First-principles data

Experiment gives Fe3Se4 (C2/m) a saturation moment per atom of 0.09857 μB (experimental value quoted from Adachi 1961).
Q: What does PBEsol give for Fe3Se4 (space group C2/m) (spins alternating (010) planes) (remark: doubtful)?
A: The net magnetization is 0.00 μB/atom.

Task: estimate the optB86b-vdW result for RuNiSi4 (space group R-3m).
Answer: electronic density of states near the Fermi level (within about 0.2 eV) 0.349 states/eV per atom

Task: estimate the GLLB-SC result for Pb2STe (space group Pmm2).
Answer: electron band mass 0.24 mₑ

Q: What does SevenNet-l3i5 (machine-learned potential) give for ThCN (space group C2/m) (-1% biaxial strain in the (100) plane)?
A: The cell volume per atom is 16.8 A^3/atom.

Q: What does PBE+D3(BJ) give for InBNP (space group P3m1)?
A: The cell volume per atom is 16.0 A^3/atom.

Task: estimate the r2SCAN+D3(BJ) result for Janus SnSSe (space group P3m1).
Answer: hole eff. mass (directional harmonic avg.) 0.669 mₑ

Task: estimate the SevenNet-l3i5+D3(BJ) (machine-learned potential) result for BaZrPb2O7 (space group Imma) (remark: without LO-TO splitting).
Answer: highest phonon wavenumber at q = 0 (without LO–TO splitting) 701 cm-1

Q: What does GFN1-xTB (tight binding) give for Ga2AlPAs2 (space group I-4m2) (biaxially strained by +3% in the (001) plane, cell otherwise fixed)?
A: The strain energy is 15.85 meV atom⁻¹ and the mean in-plane stress σ∥ (positive = tensile) is 3.540 GPa.